DFT results

We ran PBE on SnO2 (P42/nmc) (at 2 GPa) and found that its a is 3.575 Å, its c is 5.466 Å, its density is 7.166 g cm⁻³, its mean nearest-neighbor separation is 2.038 Å and its average Sn-site bond length (4 nearest neighbors) is 2.038 Å. When SnO2 (rutile, P42/mnm) at ambient pressure is measured, the density is 6.85 g/cm³. When Zr4PtZn (C2/m) is calculated with LDA, the a is 11.14 Å, the lattice parameter b is 3.295 Å, the c is 6.477 Å, the density is 9.110 g cm⁻³, the mean nearest-neighbor separation is 2.838 Å and the interaxial angle β in the conventional cell is 106.5 deg. When Na2MgCrF7 (Imma) is calculated with PBE+U, the a is 7.266 Å, the lattice parameter b is 10.38 Å and the c is 7.536 Å. Measurements on it find a = 7.15, b = 10.2, c = 7.39 Å (powder, on the paper's own axes). When Al3P2As (Imm2) (+1% uniaxial strain along [001]) is calculated with PBEsol, the a is 3.906 Å, the lattice parameter b is 11.71 Å, the c is 5.591 Å, the density is 2.828 g cm⁻³, the mean nearest-neighbor separation is 2.385 Å and the shortest bond length from As to its first coordination sphere is 2.443 Å. We ran PBE on IrCuAl3 (P3m1) and found that its a is 4.220 Å, its c is 5.078 Å, its density is 7.141 g cm⁻³, its mean nearest-neighbor separation is 2.496 Å, its shortest bond length from Cu to its first coordination sphere is 2.494 Å and its longest Cu–neighbour distance in the first coordination sphere is 2.869 Å. When alpha-AlF3 (R-3c) (+2% biaxial strain in the (0001) plane) is calculated with PBEsol, the a is 5.079 Å, the c is 12.46 Å, the density is 3.006 g cm⁻³, the mean nearest-neighbor separation is 1.812 Å, the shortest bond length from Al to its first coordination sphere is 1.812 Å and the longest Al–neighbour distance in the first coordination sphere is 1.812 Å. Experimentally, unstrained AlF3 (R-3c) has a = 4.931, c = 12.446 Å (diffraction). Experimentally, unstrained AlF3 (trigonal, R-3c) has a density of 3.1 g/cm³. We ran PBE+D3(BJ) on ordered ZrS1.5Se0.5 (Cm) (remark: doubtful) and found that its a is 12.32 Å. We ran PBEsol on AgCuS (Cmcm) (at 5 GPa) and found that its a is 3.970 Å, its c is 7.367 Å, its density is 7.159 g cm⁻³, its mean nearest-neighbor separation is 2.287 Å, its shortest bond length from Cu to its first coordination sphere is 2.207 Å and its longest Cu–neighbour distance in the first coordination sphere is 2.263 Å. Experiment gives AgCuS (stromeyerite, Cmcm) at ambient pressure a density of 6.194 g/cm³ (X-ray density). Experiment gives AgCuS (Cmcm) a = 4.06, b = 6.66, c = 7.99 Å (diffraction, on the paper's own axes). We ran PBEsol on ordered Sn0.2Si0.8C (P3m1) (+3% uniaxial strain along [1-100]) and found that its a is 3.241 Å, its c is 13.03 Å, its density is 4.153 g cm⁻³, its mean nearest-neighbor separation is 1.906 Å, its shortest bond length from Si to its first coordination sphere is 1.848 Å and its longest Si–neighbour distance in the first coordination sphere is 1.972 Å. When NiAl (R-3m) (+3% biaxial strain in the (0001) plane) is calculated with PBEsol, the a is 2.782 Å, the c is 11.40 Å, the density is 5.584 g cm⁻³, the mean nearest-neighbor separation is 2.489 Å, the shortest bond length from Al to its first coordination sphere is 2.489 Å and the longest Al–neighbour distance in the first coordination sphere is 2.782 Å. As measured, unstrained NiAl (Pm-3m) has a density of 5.9 g/cm³ (298 K). We ran PBE on ordered Cd0.25Zn0.75O (Cm) (at 8 GPa) and found that its a is 12.12 Å, its lattice parameter b is 3.293 Å, its c is 5.725 Å, its density is 6.096 g cm⁻³, its mean nearest-neighbor separation is 1.988 Å and its shortest bond length from Zn to its first coordination sphere is 1.945 Å. When InGaMgO4 (R3m) (+3% biaxial strain in the (0001) plane) is calculated with PBEsol, the a is 3.446 Å, the c is 24.62 Å, the density is 5.369 g cm⁻³, the mean nearest-neighbor separation is 1.990 Å, the shortest bond length from In to its first coordination sphere is 2.216 Å and the longest In–neighbour distance in the first coordination sphere is 2.245 Å.